compound & space group & theory & result & observed \\
\hline
Cs$_2$SiF$_6$ (cesium silicofluoride) & #164 & DFT (r2SCAN) & computed smallest direct band-gap energy E$_g$,dir 8.19 eV & - \\
TiMn$_3$RbO$_8$ & #8 & DFT (r2SCAN) & computed smallest direct band-gap energy E$_g$,dir 0.62 eV & - \\
NaP (sodium monophosphide) & #19 & LAK & computed smallest direct band-gap energy E$_g$,dir 1.44 eV & - \\
CuAuI2 & P21/m & hybrid DFT (HSE06) & computed smallest direct band-gap energy E$_g$,dir 1.76 eV & - \\
PtLi$_2$O$_6$H$_6$ & #162 & hybrid DFT (HSE06) & computed smallest direct band-gap energy E$_g$,dir 4.17 eV & - \\
RbBrF$_4$ (rubidium tetrafluoridobromate(III)) & #140 & PBE0 & computed smallest direct band-gap energy E$_g$,dir 6.17 eV; ρ$_{calc}$ 3.28 g/cc; energy relative to competing phases -75 meV atom⁻¹ & - \\
Mn$_2$CdCaO$_6$ & #31 & hybrid DFT (HSE06) & computed smallest direct band-gap energy E$_g$,dir 2.12 eV & - \\
RaS2O7 & C2/c & hybrid DFT (HSE06) & computed smallest direct band-gap energy E$_g$,dir 6.85 eV & - \\
MgBiS$_2$Br & #12 & hybrid DFT (HSE06) & computed smallest direct band-gap energy E$_g$,dir 3.14 eV & - \\
Ni2Ru(CN)6 & P-31m & DFT (r2SCAN) & computed smallest direct band-gap energy E$_g$,dir 2.17 eV & - \\
YSbO$_4$ & #13 & hybrid DFT (HSE06) & computed smallest direct band-gap energy E$_g$,dir 4.61 eV; ρ$_{calc}$ 5.99 g/cc; energy relative to competing phases 24 meV atom⁻¹ & - \\
Ba1 P2 Se6 Sr1 & Pc, no. 7 & hybrid DFT (HSE06) & computed smallest direct band-gap energy E$_g$,dir 3.19 eV & - \\
NbSiSe$_4$Br$_4$ & #2 & hybrid DFT (HSE06) & computed smallest direct band-gap energy E$_g$,dir 1.77 eV & - \\
CoO(OH) (cobalt(III) oxide hydroxide) & #12 & DFT (r2SCAN) & computed smallest direct band-gap energy E$_g$,dir 1.71 eV & - \\
WSb2O6 & P21/c & r2SCANh & computed smallest direct band-gap energy E$_g$,dir 1.33 eV; computed E$_g$^SOC 1.32 eV; ρ$_{calc}$ 6.93 g/cc; energy relative to competing phases 15 meV atom⁻¹ & WSb2O6 (tungstibite, P21212): density 6.9 g/cm³ (single crystal); WSb2O6 (P-1): band gap 2.42 eV (nanostructure, UV-vis absorption edge of a suspension), band gap 2.38 eV (nanostructure, UV-vis absorption edge of a suspension) \\
ordered Na$_{0.25}$Li$_{0.75}$Cl & #121 & r2SCANh & computed smallest direct band-gap energy E$_g$,dir 6.94 eV; ρ$_{calc}$ 1.72 g/cc; energy relative to competing phases 39 meV atom⁻¹ & - \\